First-principles data

crystal	symmetry	case	measured	method	remark	calculated smallest valence-to-conduction band gap at the same k-point [eV]
scandium sesquiselenide	Pnma	(010) face, slab thickness = 3.8 Å	bulk Sc2Se3 (Fddd): band gap 2.13 eV	HSE06	-	3.197
zinc blende aluminium phosphide	-	(110) face, slab thickness = 5.8 Å	bulk AlP (zincblende, F-43m): smallest direct gap 3.62 eV (300 K, excitonic gap, photoluminescence)	HSE06@PBE	-	1.272
W$_{2}$MoS$_{6}$	Cm	sheet, 2-layer stack	-	GLLB-SC	-	2.216
SiSSe	P3m1	-	-	r2SCAN+D3(BJ)	-	1.790
Bi$_{2}$Sb$_{2}$Se$_{3}$S$_{3}$	Cm	sheet, 1 monolayer	-	PBE0@PBE	-	2.090
RuTeSe	Pmn2$_{1}$	-	-	r2SCAN+rVV10	-	1.388
lanthanum yttriate	P$\bar{3}$m1	(11$\bar{2}$0) face, slab thickness = 3.8 Å	-	HSE06	-	3.954
Li$_{2}$BiNbO$_{6}$	R$\bar{3}$	(11$\bar{2}$0) face, slab thickness = 5.1 Å	-	HSE06@PBE	-	2.819
lithium gallium sulfide	Pna2$_{1}$	-	band gap 4.15 eV	LDA	-	2.817
Ga$_{3}$AlN$_{4}$	P3m1	(11$\bar{2}$0) face, slab thickness = 4.8 Å	Ga3AlN4 (alloy, P63mc): band gap 3.95 eV (film, 106 nm, 300 K, spectroscopic ellipsometry)	PBE	-	1.331
CdZnSeTe	R3m	(11$\bar{2}$0) face, slab thickness = 4.3 Å	-	HSE06	-	2.968
Mg$_{3}$STe$_{2}$	P$\bar{3}$m1	(11$\bar{2}$0) face, slab thickness = 4.0 Å	-	HSE06	-	2.446
RbYS$_{2}$	R$\bar{3}$m	-	-	HSE06@PBE	-	4.098
digallium pentatelluride	I4/m	-	Ga2Te5 (I4/m): smallest direct gap 1.36 eV (film, optical absorption corrected for scattering)	HSE06@PBE	-	1.665
CaCd$_{2}$As$_{2}$	P$\bar{3}$m1	-	-	HSE06@PBE	-	0.806
Sc$_{2}$InGaN$_{4}$	P2$_{1}$/m	(010) face, slab thickness = 7.9 Å	-	HSE06	-	1.639
GaAlS3	C2/m	(100) surface, 7.6 Å film	-	HSE06@PBE	-	2.349
Ge$_{2}$SeTe	P2$_{1}$/m	sheet, 1 monolayer	-	rev-vdW-DF2	-	0.695
thortveitite-type cadmium pyrovanadate	-	-	-	PBE	-	2.661
ZrSSe	Cm	sheet, 2 layers	-	r2SCANh	-	1.549
Bi$_{3}$SbTe$_{6}$	Cm	sheet, 2-layer stack	-	PBEsol+D3	-	0.547
gallium orthoniobate	Cmmm	(010) face, slab thickness = 13.4 Å	-	HSE06@PBE	-	3.845
2H-tungsten telluride	P6$_{3}$/mmc	sheet, 1 monolayer	-	PBE+rVV10L	-	1.133
diamond-cubic Ge	Fd-3m	(001) surface, 5.7 Å film, hydrogen-capped	-	optB88-vdW	-	1.843
GeSnO$_{4}$	Cmmm	(010) face, slab thickness = 6.6 Å	-	HSE06@PBE	-	2.735
ScAlN$_{2}$	R$\bar{3}$m	(11$\bar{2}$0) face, slab thickness = 4.5 Å	-	PBEsol	-	0.266
SnPb$_{3}$O$_{4}$	I4mm	sheet, 2-layer stack	-	HSE03	-	2.064
CdZnSe$_{2}$	P3m1	(11$\bar{2}$0) face, slab thickness = 4.1 Å	bulk CdZnSe2 (alloy, F-43m): band gap 2.1 eV (experimental value quoted from Adachi's 2009 compilation)	PBE	-	2.405
orthorhombic tridymite (SiO2)	C2221	(110) surface, 13.2 Å film	bulk SiO2 (P42/mnm): optical gap 8.75 eV (single crystal, 290 K, optical absorption threshold)	HSE06	-	3.185
W$_{2}$S$_{3}$Se	Pm	sheet, 1 monolayer	-	HSE06@PBE	-	2.344
In$_{2}$AlPSb$_{2}$	Imm2	(010) face, slab thickness = 11.0 Å	-	HSE06	doubtful: the step to a band edge, which was taken from another method's bands, may not hold here	1.050
IrSbTe	Pca2$_{1}$	(100) face, slab thickness = 16.0 Å	-	HSE06@PBE	-	0.819